Computed values

Task: estimate the GGA-PBEsol result for Ti2Si (titanium silicide) [I4/mcm].
Answer: cell volume per atom 15.1 Å³/atom

Q: What does r²SCAN give for Hf3TaC4 [Pmmm]?
A: The cell volume per atom is 12.1 Å³/atom.

Q: What does PBEsol+D3(BJ) give for In4NPSbAs [I-4]?
A: The cell volume per atom is 24.2 Å³/atom.

Q: What does rVV10 give for BiInSb2S6 [Cm] (at 2 GPa)?
A: The cell volume per atom is 24.1 Å³/atom.

Q: What does PET-OMAD-S (machine-learned potential) give for RhPt [P4/mmm]?
A: The cell volume per atom is 14.2 Å³/atom.

Q: What does r²SCAN give for Si7C [I-42m] (at 7.5 GPa)?
A: The cell volume per atom is 16.2 Å³/atom.

Q: What does GGA-PBEsol give for TiMo3CN3 [Pm-3m]?
A: The cell volume per atom is 9.8 Å³/atom.

Task: estimate the HSE result for Zr2RuHg intermetallic [P4/mmm].
Answer: cell volume per atom 19.3 Å³/atom

Task: estimate the SCAN+rVV10 result for cobalt distannide [Fm-3m] (+0.5% biaxial strain in the (001) plane).
Answer: cell volume per atom 19.1 Å³/atom
As measured, unstrained CoSn2 (I4/mcm) has a volume of 18.42 Å³/atom (diffraction).

Q: What does r²SCAN give for BaAg2Se2 (barium silver selenide) [I4/mmm]?
A: The cell volume per atom is 25.0 Å³/atom.

Q: What does optB88-vdW give for KC2S2 [I4/mmm]?
A: The cell volume per atom is 23.5 Å³/atom.

Q: What does r²SCAN give for MgZn2O3 (magnesium zinc oxide) [I4/mmm]?
A: The cell volume per atom is 9.6 Å³/atom.

Task: estimate the r²SCAN result for Mo2CoP (molybdenum cobalt phosphide) [Amm2].
Answer: cell volume per atom 13.2 Å³/atom

Task: estimate the r²SCAN result for ScIrGa2 intermetallic [Cmcm].
Answer: cell volume per atom 16.7 Å³/atom

Task: estimate the r²SCAN result for Cd3ZnSe4 (cadmium zinc selenide) [P3m1].
Answer: cell volume per atom 27.3 Å³/atom

Q: What does r²SCAN give for BaSrZn2O4 [Pmn21]?
A: The cell volume per atom is 14.6 Å³/atom.

Q: What does r2SCAN+rVV10 give for Pt4S3Se3Te2 [P3m1]?
A: The cell volume per atom is 22.1 Å³/atom.

Task: estimate the r2SCAN+D3(BJ)-ATM result for Ga3SiCN3 [Pm].
Answer: cell volume per atom 11.0 Å³/atom

Q: What does DFT-LDA give for VTaCSe2 [P3m1]?
A: The cell volume per atom is 15.4 Å³/atom.

Q: What does GGA-PBEsol give for Si4GeC3 [Cm]?
A: The cell volume per atom is 12.7 Å³/atom.

Task: estimate the HSE result for HfTaW intermetallic [Imma].
Answer: cell volume per atom 19.0 Å³/atom

Q: What does PET-OMAD-S (machine-learned potential) give for Ir4Bi4Se3S [R3]?
A: The cell volume per atom is 20.4 Å³/atom.

Q: What does GGA-PBEsol give for BaSrAlGe (barium strontium aluminum germanide) [Amm2]?
A: The cell volume per atom is 32.1 Å³/atom.

Task: estimate the PET-OMat-S+D3(BJ) (machine-learned potential) result for InGaP2 (indium gallium phosphide) [P3m1] (at 0.5 GPa).
Answer: cell volume per atom 22.7 Å³/atom

Task: estimate the PET-OMAD-S (machine-learned potential) result for GeB [Iba2].
Answer: cell volume per atom 13.3 Å³/atom

Q: What does HSE give for NaLiCdSnS3Se [P1]?
A: The cell volume per atom is 25.6 Å³/atom.

Q: What does BEEF-vdW give for Pb2Sb2O4BrCl [Amm2] (-1.6% uniaxial strain along [001])?
A: The cell volume per atom is 20.4 Å³/atom.

Q: What does MACE-MPA-0 (machine-learned potential) give for W2CSi [Pmn21]?
A: The cell volume per atom is 12.8 Å³/atom.

Q: What does PET-OMAD-S (machine-learned potential) give for SrCuSF [P4/nmm]?
A: The cell volume per atom is 16.2 Å³/atom.
In experiments on it, the volume is 16.94 Å³/atom (diffraction).

Q: What does GAM give for BaAuNiGa intermetallic [R3m]?
A: The cell volume per atom is 25.4 Å³/atom.

Q: What does HSE give for W2Mo2SiGe7 [I4mm]?
A: The cell volume per atom is 14.7 Å³/atom.

Task: estimate the SevenNet-l3i5 (machine-learned potential) result for HfCoGe2Si2 [R3m].
Answer: cell volume per atom 16.6 Å³/atom